Experiment gives bulk As2O3 (monoclinic, P21/c) a band gap of 4.0 eV. Within HSE06+D3, a sheet of As2O3 [P21] (2 layers) is found to have a calculated band gap of 4.90 eV.
Measurements on MnSe (F-43m) find a band gap of 3.4 eV (film). Within HSE06, zinc-blende MnSe [F-43m] is found to have a calculated band gap of 1.61 eV.
The (11-20) surface plane of trigonal PtSbSe [P3m1, trigonal] (15.5 Å thin film) was studied in HSE06, where its calculated band gap equals 0.00 eV.
The (100) surface plane of tetragonal intermetallic TiAg₄ [I4/m, tetragonal] (9.6 Å thin film) was studied in PBEsol, where its calculated band gap equals 0.00 eV.
Within PBEsol, the (110) surface plane of tetragonal intermetallic VRh₄Pt₄ [I4/mmm, tetragonal] (11.5 Å thin film) is found to have a calculated band gap of 0.00 eV.
The (010) surface of LaRuSi2 [P21/m] (6.1 Å film) was studied in PBEsol, where its calculated band gap equals 0.00 eV.
Within TASK, a two-dimensional structure of monoclinic silver gold chloride (AgAuCl₄) [C2/c, monoclinic] (layer count 2) is found to have a calculated band gap of 1.23 eV.
Within rev-vdW-DF2, monoclinic GaGeTe [C2/m, monoclinic] is found to have a calculated band gap of 0.00 eV.